DFT results

DFT-r2SCAN predicts that Ce₂N₂Se (#194) has a non-SOC r2SCAN band gap of 1.09 eV.
DFT-r2SCAN gives Pa(SO₄)₂F (#164) a non-SOC r2SCAN band gap of 2.34 eV.
DFT-r2SCAN gives Lu₂GeO₅ (#14) a non-SOC r2SCAN band gap of 4.26 eV.
DFT-r2SCAN gives Pb₂CdI₆ (#162) a non-SOC r2SCAN band gap of 2.60 eV.
DFT-r2SCAN gives La4Hf3O12 (P-1) a non-SOC r2SCAN band gap of 4.20 eV.
DFT-r2SCAN gives C₁₂H₁₁Br₂NO₄ (#2) a non-SOC r2SCAN band gap of 3.34 eV.
DFT-r2SCAN gives C₅H₅N₂NaO₄ (#2) a non-SOC r2SCAN band gap of 1.95 eV.
DFT-r2SCAN predicts that ZrS₂Br₁₂ (#166) has a non-SOC r2SCAN band gap of 1.91 eV.
DFT-r2SCAN predicts that Na₂TlAsCl₆ (#146) has a non-SOC r2SCAN band gap of 3.21 eV.
DFT-r2SCAN gives CaY₂HfO₆ (#146) a non-SOC r2SCAN band gap of 5.24 eV.
DFT-r2SCAN predicts that TlMgF5 (C2/c) has a non-SOC r2SCAN band gap of 3.86 eV.
DFT-r2SCAN predicts that CaZrTi₂O₇ (#2) has a non-SOC r2SCAN band gap of 3.43 eV.
DFT-r2SCAN predicts that Zr₂ON₂ (#1) has a non-SOC r2SCAN band gap of 1.96 eV.
DFT-r2SCAN predicts that RbAg₃Ca₄F₁₂ (#204) has a non-SOC r2SCAN band gap of 2.89 eV.
DFT-r2SCAN predicts that NaCl-type sodium hydride has a non-SOC r2SCAN band gap of 4.40 eV.
DFT-r2SCAN gives defect chalcopyrite cadmium selenogallate a non-SOC r2SCAN band gap of 2.00 eV. In experiments on it, the band gap is 2.43 eV (defect chalcopyrite, 298 K).
DFT-r2SCAN gives Tl₂Pt₃SnS₆ (#164) a non-SOC r2SCAN band gap of 1.22 eV.
DFT-r2SCAN predicts that ZrSeS (P3m1) has a non-SOC r2SCAN band gap of 0.93 eV. In experiments on ZrSeS (alloy, P-3m1), the band gap is 1.32 eV (optical absorption).
DFT-r2SCAN predicts that CeBr₈ (#15) has a non-SOC r2SCAN band gap of 0.52 eV.
DFT-r2SCAN gives Cs₃Sb₂Br₆Cl₃ (#164) a non-SOC r2SCAN band gap of 2.17 eV.
DFT-r2SCAN gives C₈H₁₈N₄O₆ (#14) a non-SOC r2SCAN band gap of 3.43 eV.
DFT-r2SCAN predicts that SrPtS₃ (#62) has a non-SOC r2SCAN band gap of 0.89 eV.
DFT-r2SCAN predicts that platinic bromide (#13) has a non-SOC r2SCAN band gap of 1.02 eV.
DFT-r2SCAN gives KBa₂P₅O₁₅ (#7) a non-SOC r2SCAN band gap of 5.99 eV.
DFT-r2SCAN predicts that CsRbPdSe2 (Imm2) has a non-SOC r2SCAN band gap of 1.10 eV.
DFT-r2SCAN predicts that AgZrO(AsO₄) (#15) has a non-SOC r2SCAN band gap of 2.61 eV.
DFT-r2SCAN predicts that lanthanum fluoroselenide (#194) has a non-SOC r2SCAN band gap of 2.14 eV. Measurements on it find a band gap of 2.81 eV (powder, diffuse reflectance).
DFT-r2SCAN gives Cu₂HgSiTeS₃ (#8) a non-SOC r2SCAN band gap of 0.52 eV.
DFT-r2SCAN gives LaBS₃O₁₂ (#15) a non-SOC r2SCAN band gap of 5.34 eV.
DFT-r2SCAN predicts that NaZn4P3 (R-3m) has a non-SOC r2SCAN band gap of 0.69 eV.
DFT-r2SCAN gives ordered Mg₀.₅Hg₀.₅Se (#8) a non-SOC r2SCAN band gap of 1.16 eV.
DFT-r2SCAN gives CdIn2Se4 (I-42m) a non-SOC r2SCAN band gap of 1.31 eV. Measurements on CdIn2Se4 (phase not stated) find a band gap of 1.55 eV (298 K).